First-principles data

W3Ni (Pm-3m, cubic)
functional: GGA-PBEsol
K_0: 295 GPa

SrCa3 (Pm-3m)
functional: GGA-PBEsol
theoretical density: 1.996 g/cm³
average nearest-neighbor distance ⟨d_NN⟩: 3.939 Å
length of lattice vector a: 5.571 Å
mean Ca–neighbor distance (12 nearest neighbors): 3.939 Å
mean Sr–neighbor distance (12 nearest neighbors): 3.939 Å

W
functional: r²SCAN
N(E) within ~0.2 eV of E_F: 0.391 states/eV per atom
Fermi velocity averaged over the Fermi surface: 8.487 10⁵ m/s
intraband plasma frequency ω_p (isotropic average): 7.511 eV
directionally averaged resistivity–mean free path product: 8.870 10⁻¹⁶ Ω m²
observed: plasma energy 6.4 eV; W (Im-3m): product of resistivity and mean free path 10.1 10⁻¹⁶ Ω m² (film, by Fuchs' model, Fuchs-Sondheimer fit of resistivity against thickness)

NbMo3 (Fm-3m, cubic)
functional: r²SCAN
theoretical VBM–CBM gap: 0.00 eV

Cs2NaVCl6 (Fm-3m)
functional: r2SCAN+rVV10
total magnetic moment per atom: 0.20 μB per atom

Ir, +3.6% uniaxial strain along [001], other dimensions held
functional: GGA-PBEsol
N(E) within ~0.2 eV of E_F: 0.958 states/eV per atom
Fermi velocity averaged over the Fermi surface: 7.627 10⁵ m/s
intraband plasma frequency ω_p (isotropic average): 10.33 eV
Drude ħω_p (ab-plane component): 10.27 eV
Drude plasma energy ħω_p along the c axis: 10.46 eV
directionally averaged resistivity–mean free path product: 3.774 10⁻¹⁶ Ω m²
observed: Ir (Fm-3m): product of resistivity and mean free path 3.8 10⁻¹⁶ Ω m² (film, 295 K, by Fuchs' model, Fuchs-Sondheimer fit of resistivity against thickness)

W2MoN3 (P-6m2)
functional: PET-MAD-S 1.6 (machine-learned potential)
E_f: -0.28 eV atom⁻¹

Mo2ZrCN2 (P3m1, trigonal), on the lattice of Hf2ZrCN2
functional: GGA-PBE
N(E) within ~0.2 eV of E_F: 0.663 states/eV per atom

hcp Re
functional: GGA-PBEsol
length of lattice vector a: 2.751 Å
c lattice constant: 4.443 Å
theoretical density: 21.25 g/cm³
average nearest-neighbor distance ⟨d_NN⟩: 2.731 Å
observed: a = 2.76, c = 4.458 Å (powder X-ray diffraction), density 21100 kg/m³ (300 K)

Mg3InC (Pm-3m, cubic)
functional: GGA-PBE
E_f: 0.29 eV atom⁻¹

NaSbF6 (Fm-3m), at 3 GPa
functional: GGA-PBEsol
remark: doubtful
directionally averaged hole effective mass (harmonic mean): 4.227 m₀

B2NP (Pmc21, orthorhombic)
functional: WC
directionally averaged hole effective mass (harmonic mean): 0.276 m₀

rock-salt SrS (Fm-3m, cubic), +3% biaxial strain in the (111) plane
functional: DFT-LDA
strain energy: 13.69 meV atom⁻¹
direction-averaged in-plane stress σ_ip (positive for tension): 2.751 GPa

Ta2Mo2CN (I-4m2, tetragonal)
functional: MACE-MPA-0 (machine-learned potential)
E_f: -0.39 eV atom⁻¹

ScAlN2 (R-3m)
functional: PET-OMat-S (machine-learned potential)
volume: 10.0 Å^3/atom

TaTiC2 (P4/nmm, tetragonal), 2 + 2 superlattice
functional: GGA-PBEsol
volume: 10.5 Å^3/atom